{"compound": "Mg₃TiRh₄", "space_group": "P4/mmm", "method": "optB88-vdW", "density of states within about 0.4 eV of the Fermi level [states/eV per atom]": 0.401}
{"compound": "La₂Sc₂Bi₂P", "space_group": "I4/mmm", "system": "substitutional As on the Bi site, 1-in-10 replacement", "method": "PBEsol", "density of states within about 0.4 eV of the Fermi level [states/eV per atom]": 0.879}
{"compound": "Ir4Co", "space_group": "C2/m", "system": "neutral C interstitial, 30-atom cell", "method": "PBEsol", "remark": "doubtful: it relaxed to a cell whose proportions differ from the given one's by over 8%", "density of states within about 0.4 eV of the Fermi level [states/eV per atom]": 1.077, "spin polarisation near the Fermi level [%]": -1.90, "net spin moment of the cell [μB]": 7.704, "largest spin moment on one atom [μB]": 1.216}
{"compound": "Fe2Al3Si", "space_group": "Fd-3m", "system": "Sn substituting for Fe, 1 in 8", "method": "SCAN", "density of states within about 0.4 eV of the Fermi level [states/eV per atom]": 0.471}
{"compound": "NbTi₅C₆", "space_group": "P2/m", "system": "neutral Nb on the Ti site (site 2 of 3), 24-atom supercell", "method": "r²SCAN+SOC", "density of states within about 0.4 eV of the Fermi level [states/eV per atom]": 0.233}
{"compound": "pyrochlore In₂Ir₂O₇", "method": "AM05", "density of states within about 0.4 eV of the Fermi level [states/eV per atom]": 0.626}
{"compound": "Y₂TaPd₉", "space_group": "P4/mmm", "system": "neutral B interstitial, 24-atom supercell", "method": "r2SCAN", "density of states within about 0.4 eV of the Fermi level [states/eV per atom]": 0.533}
{"compound": "Ga4AlAsSb4", "space_group": "R3m", "method": "HISS", "density of states within about 0.4 eV of the Fermi level [states/eV per atom]": 0.015}
{"compound": "CaMg₅Y₄", "space_group": "P4/mmm", "system": "neutral Y on the Mg site (site 2 of 3), 40-atom supercell", "method": "HSE06", "density of states within about 0.4 eV of the Fermi level [states/eV per atom]": 0.806}
{"compound": "Ti₆Ru₇Al₁₆", "space_group": "Fm-3m", "system": "neutral Ru vacancy defect (site 1 of 2), 29-atom supercell", "method": "r2SCAN", "density of states within about 0.4 eV of the Fermi level [states/eV per atom]": 0.706}
{"compound": "YAg₂Al", "space_group": "Fm-3m", "system": "substitutional Zn on the Ag site, 1-in-32 replacement", "method": "HSE06", "remark": "doubtful: the k-mesh, or the interpolation on it, may be too coarse", "density of states within about 0.4 eV of the Fermi level [states/eV per atom]": 0.380}
{"compound": "HfVS₄", "space_group": "P-3m1", "system": "neutral vanadium on the Hf site, 36-atom supercell", "method": "MS1", "density of states within about 0.4 eV of the Fermi level [states/eV per atom]": 0.368, "spin polarisation near the Fermi level [%]": 85.81, "net spin moment of the cell [μB]": 7.179, "largest spin moment on one atom [μB]": 1.393}
{"compound": "Co2FeSi", "space_group": "Fm-3m", "method": "LDA", "density of states within about 0.4 eV of the Fermi level [states/eV per atom]": 1.251, "spin polarisation near the Fermi level [%]": -65.07, "largest spin moment on one atom [μB]": 2.526, "lab value": "ordered moment 2.6 μB (L2_1 full Heusler, for Fe, 300 K, XMCD at L2)"}
{"compound": "CsCl-type RuSi", "space_group": "Pm-3m", "method": "SOGGA", "density of states within about 0.4 eV of the Fermi level [states/eV per atom]": 0.148}
{"compound": "Ba₂RhAuN", "space_group": "P4/mmm", "method": "LDA", "density of states within about 0.4 eV of the Fermi level [states/eV per atom]": 0.379}
{"compound": "Ta₅TiC₅Si", "space_group": "Cm", "method": "HSE06", "density of states within about 0.4 eV of the Fermi level [states/eV per atom]": 0.263}
{"compound": "Mg₃Y₃PdGa₂", "space_group": "P31m", "system": "neutral Mg on the Ga site, 27-atom supercell", "method": "PBEsol", "density of states within about 0.4 eV of the Fermi level [states/eV per atom]": 0.758}
{"compound": "CaMgAg₄", "space_group": "F-43m", "system": "substitutional Au on the Mg site, 1-in-4 replacement", "method": "PBEsol", "density of states within about 0.4 eV of the Fermi level [states/eV per atom]": 0.463}
{"compound": "VSiC₂", "space_group": "P3m1", "method": "r²SCAN-L", "density of states within about 0.4 eV of the Fermi level [states/eV per atom]": 0.386}
{"compound": "Y₃AgIn₃Ge₂", "space_group": "P31m", "system": "neutral interstitial Ag, 27-atom supercell", "method": "OFR2", "density of states within about 0.4 eV of the Fermi level [states/eV per atom]": 0.457}
{"compound": "Ta2AlC MAX phase", "space_group": "P63/mmc", "system": "Zr substituting for Ta, 2.78% Zr", "method": "r2SCAN", "density of states within about 0.4 eV of the Fermi level [states/eV per atom]": 0.288}
{"compound": "NbCrCo", "space_group": "Amm2", "system": "neutral Nb on the Co site (next to 4 Co, 2 Cr and 6 Nb), 36-atom supercell", "method": "r²SCAN+rVV10", "density of states within about 0.4 eV of the Fermi level [states/eV per atom]": 1.124}
{"compound": "TaSi₂C₃", "space_group": "Cmc2₁", "method": "r²SCAN+rVV10", "density of states within about 0.4 eV of the Fermi level [states/eV per atom]": 0.235}
{"compound": "TiMoAlC", "space_group": "P6₃mc", "system": "neutral Mo vacancy defect, 32-atom supercell", "method": "r2SCAN", "density of states within about 0.4 eV of the Fermi level [states/eV per atom]": 0.429}